Cm3NbO7 [#20]
functional: r2SCAN
E_f: -3.42 eV atom⁻¹

CdBeTe2 [#33]
functional: a fit to the RPA's screening (on r2SCAN's bands)
range-separation parameter: 1.18 Å⁻¹

Y2ThSiON4 [#36]
functional: r2SCAN
bulk modulus: 93 GPa

LaYB2O6 [#2], site: La1
functional: PBEsol ΔSCF, scaled to measurement
E_abs(Ce³⁺, lowest 4f→5d): 3.41 eV
emission energy E_em of the 5d → 4f transition of Ce³⁺: 3.26 eV